DFT results

AM05 gives Ba1 O3 Sn2 (No. 15) a mean high-frequency relative permittivity of 5.881 and a zero-frequency electronic refractive index (directional average) of 2.425.

r²SCAN gives Br1 F2 K3 (No. 71) a m_e* of 0.48 m₀.

AM05 predicts that MAX-phase Mo₂GaC (under uniaxial strain of +2% in the [1-100] direction) has a V/N of 13 Å3/atom.

SevenNet-l3i5 (machine-learned potential) predicts that Co3 Mg1 Mn6 O16 (No. 156) (remark: not the ground state) has a bulk modulus B of 125 GPa.

PBEsol predicts that Au2 Cu1 Ni1 Sn2 (No. 71) (under uniaxial strain of +2.25% in the [001] direction) has a lowest q = 0 optical phonon frequency ν_opt (minus sign if imaginary) of 51.84 cm^-1.

PBEsol gives C1 Hf1 N1 Nb1 (No. 160) an a of 3.167 Å, a c-axis lattice parameter of 15.59 Å, a mass density of 10.94 g/cm³ and an average nearest-neighbor distance of 2.229 Å.

HSE12s+SOC gives La2 Na1 O6 Ta1 (No. 14) (-2.4% biaxial strain in (010), no Poisson relaxation) a computed band gap E_g of 6.0 eV.

LDA predicts that S3 Se2 Te1 Zr3 (No. 156) has a V/N of 23 Å3/atom.

rVV10 gives SnF3 (C2/m) (remark: without LO-TO splitting) a highest optical phonon frequency at Γ of 485 cm^-1.

HSE06 gives Cu1 La2 Ni1 (No. 38) a bulk modulus B of 46 GPa.

optB86b-vdW gives Co1 Fe2 Ir6 (No. 162) a V/N of 13 Å3/atom.

LDA gives Cd1 Cs2 S2 (No. 72) (ε_biax = +0.8% in the (010) plane) a V/N of 33 Å3/atom.

PBEsol+U gives Ca1 Hf1 O6 Sc2 (No. 148) a V/N of 14 Å3/atom.

PET-OMat-S (machine-learned potential) gives Cd1 Hg2 S1 Te3 Zn1 (No. 38) a shear sound speed (polycrystalline) of 1.464 km/s and a Debye temperature from elastic wave velocities of 153.6 K.

PET-OMat-S (machine-learned potential) gives In3GaS2Te4 (P1) an enthalpy of formation of -0.4 eV atom⁻¹.

PBEsol predicts that Ca1 O4 S1 (No. 63) has a Hill-averaged shear modulus G_H of 26.50 GPa, a Hill Young's modulus E_H of 66.86 GPa, a ν_VRH of 0.262, a polycrystalline longitudinal sound velocity of 5.486 km/s and a shear sound speed (polycrystalline) of 3.117 km/s. Measurements on Ca1 O4 S1 (Cmcm) find a shear modulus of 29.3 GPa (295 K, Voigt-Reuss-Hill average of measured elastic constants), a Young's modulus of 87 GPa (anhydrite), a Poisson's ratio of 0.27 (anhydrite), a longitudinal speed of sound of 6.15 km/s (anhydrite) and a transverse speed of sound of 3.47 km/s (anhydrite, polycrystal, pore-free evaporite rock, mean value).

MN15-L predicts that K2 Na1 S2 Sb1 Se2 (No. 42) (remark: doubtful) has a m_e* of 0.83 m₀.

LDA predicts that Ca2 Hf3 O8 (No. 12) ([100], [010] shear strain component = +1.5%) has an elastic strain energy of 0.328 meV/atom and a shear stress of 0.531 GPa.

LAK predicts that CaRhO6Cl (P312) has a computed band gap E_g of 1.5 eV.

r²SCAN predicts that SnPtO4 (Cmmm) has an enthalpy of formation of -1.2 eV atom⁻¹.

r²SCAN predicts that As1 Zn1 (No. 61) (pressure: 4 GPa) has an a of 5.576 Å, a cell parameter along the b axis of 7.142 Å, a c-axis lattice parameter of 7.428 Å, a mass density of 6.301 g/cm³, an average nearest-neighbor distance of 2.419 Å and a shortest As nearest-neighbour distance of 2.408 Å. Experiment gives As1 Zn1 (Pbca) a = 5.661, b = 7.277, c = 7.56 Å (100 K, diffraction, on the paper's own axes).

HISS predicts that Eu3Sn2Se2Te3 (R3m) has a computed band gap E_g of 0.8 eV.

PBEsol predicts that Al1 As1 S1 Zn1 (No. 160) has a m_e* of 0.16 m₀.

PET-MAD-S 1.6+D3(BJ) (machine-learned potential) predicts that Fr1 In1 Se2 (No. 166) has a lowest q = 0 optical phonon frequency ν_opt (minus sign if imaginary) of 40.47 cm^-1.